With WC, we obtain for Ga2AlNP2 (11-20) (space group P3m1, #156) (5.5 Å slab) (remark: doubtful: it includes the strain energy of another functional's geometry) an E_surf of 0.82 J/m^2.
With GGA-PBE, we obtain for a Pb substitutional on Sr in SrTiO3 (space group Pm, #6) (substituted fraction x = 1/6) an a-axis lattice constant of 3.941 Å, a cell length b of 3.930 Å, a cell parameter along the c axis of 4.016 Å, a ⟨d⟩ from the doped site to its 12 NNs of 2.836 Å and a per-atom volume change ΔV/V0 of 0.982 %.
Calculations on a (001)-oriented surface of paracostibite (CoSbS) (5.8 Å slab) with PET-MAD-S 1.6 (machine-learned potential) yield an E_surf of 0.81 J/m^2.
With PBE+D3(BJ), we obtain for a N substitutional on O in montroydite (HgO) (space group Pnma, #62) (substituted fraction x = 1/16) an energy of substitution of 3.53 eV.
With GGA-PBEsol, we obtain for a neutral Si vacancy in β-NaFeO2-type MgSiN2 (simulation box of 32 atoms) a mean radial shift ⟨Δr⟩ of the defect's first neighbours (negative if inward) of 0.226 Å and a largest displacement of a host atom of 0.289 Å.
With PET-OMAD-S (machine-learned potential), we obtain for P substituting for C in In2CTe (space group R3m) (1 in 7) an energy of substitution of -2.99 eV.
With r2SCAN meta-GGA, we obtain for SrPb3 (space group Pm-3m) a near-Fermi-level density of states (DOS, window half-width ≈ 0.4 eV) of 0.406 states/eV per atom.
Calculations on In substituting for Mg (site 1 of 2) in MgS (space group P63mc) (1 in 16) with B3LYP (remark: doubtful) yield a total magnetic moment per cell of 0.500 Bohr magnetons and a highest spin moment of any atom of 0.111 Bohr magnetons.
Calculations on InGaAlP3 (space group P3m1) with GGA-PBEsol yield a calculated largest gap near EF of 0.735 eV and a calculated electronic gap between occupied and empty levels of 0.735 eV.
With LAK, we obtain for Si-XII (10-11) (H-passivated thin film, t = 19.8 Å) (remark: doubtful: it includes the strain energy of another functional's geometry) a surface energy referenced to the bulk and molecular H2 of -0.130 J/m^2.
Calculations on MgO (001) (space group Fm-3m, #225) (4.2 Å slab) with GGA-PBE yield a valence band maximum below the vacuum level of 5.27 eV. Experimentally, MgO (Fm-3m) has an ionisation energy of 6.7 eV (MIES).
Calculations on InGaNAs (11-20) (space group R3m, #160) (7.1 Å slab) with PET-MAD-S 1.6 (machine-learned potential) yield an E_surf of -0.06 J/m^2.
Calculations on the (100) surface of LiSiNO (space group Pca21) (5.2 Å film) with r2SCAN meta-GGA yield an E_surf of 1.54 J/m^2.
With GGA-PBE, we obtain for Ge4Si3C (space group P3m1, #156) an a-axis lattice constant of 3.798 Å and a cell parameter along the c axis of 12.60 Å.
Calculations on Sr2CuO3 (space group Immm) with GGA-PBE yield a mean atomic volume of 14.9 Å^3/atom. As measured, Sr2CuO3 (Immm) has a volume of 14.54 Å³/atom (diffraction).
With r2SCAN meta-GGA, we obtain for Hf3ZrGa2 (space group Fmm2, #42) a near-Fermi-level density of states (DOS, window half-width ≈ 0.4 eV) of 0.860 states/eV per atom and an energy of mixing ΔE_mix (reference states: Zr2Ga and Hf2Ga, both in space group I4/mcm) of 3.102 meV atom⁻¹.
With PBE0@PBE, we obtain for a 2D slab of Ga4TeSe3 (space group Cm, #8) (1 ML) (remark: doubtful) a valence band maximum below the vacuum level of 6.43 eV.
Calculations on Li2Ag (11-20) (space group R3m, #160) (7.4 Å slab) with GGA-PBE yield an E_surf of 0.53 J/m^2.
Calculations on LiMg2Pt (110) (space group Fm-3m, #225) (6.8 Å slab) with WC yield a near-Fermi-level density of states (DOS, window half-width ≈ 0.2 eV) of 0.446 states/eV per atom.
With GGA-PBE, we obtain for In2GaAs2Sb (11-20) (space group P3m1, #156) (4.3 Å slab) an electron affinity of 3.68 eV.
Calculations on a neutral O vacancy in LaAgO2 (space group P6_3/mmc, #194) (simulation box of 32 atoms) with GGA-PBE yield a largest displacement of a host atom of 0.395 Å.
With PET-MAD-S 1.6 (machine-learned potential), we obtain for neutral Se on the Te site (site 1 of 3) in NbSeTe (space group Cm, #8) (27-atom supercell, elemental reference states) (remark: doubtful: it includes the strain energy of another functional's geometry) a ΔEf of -0.92 eV.
With r2SCAN meta-GGA, we obtain for a neutral N vacancy (next to 3 Hf and 3 Nb) in Hf2Zr2NbN5 (space group R3m) (40-atom cell, from the pure elements) a ΔEf of 2.38 eV.
With vdW-DF-C09, we obtain for a neutral Te vacancy (site 1 of 3) in ZnTe (space group P6_3mc, #186) (36-atom host supercell, Te-rich regime) (remark: doubtful: it includes the strain energy of another functional's geometry) a ΔEf of 2.96 eV.